Simulation summary

When ordered Al0.25In0.75 (Pm-3m) is calculated with PBEsol, the volume is 23.5 Å³/atom. We ran PBE on ordered Zr0.5Ti0.5N (P4/mmm) and found that its volume is 11.0 Å³/atom. We ran BKS (force field) on stishovite (SiO2) (+1% uniaxial strain along [100]) and found that its volume is 7.7 Å³/atom. Experimentally, unstrained SiO2 (P42/mnm) has a volume of 7.77 Å³/atom (300 K, diffraction). We ran PBEsol on LiI (Fm-3m) and found that its volume is 25.7 Å³/atom. Measurements on LiI (Fm-3m) find a volume of 27.00 Å³/atom (diffraction).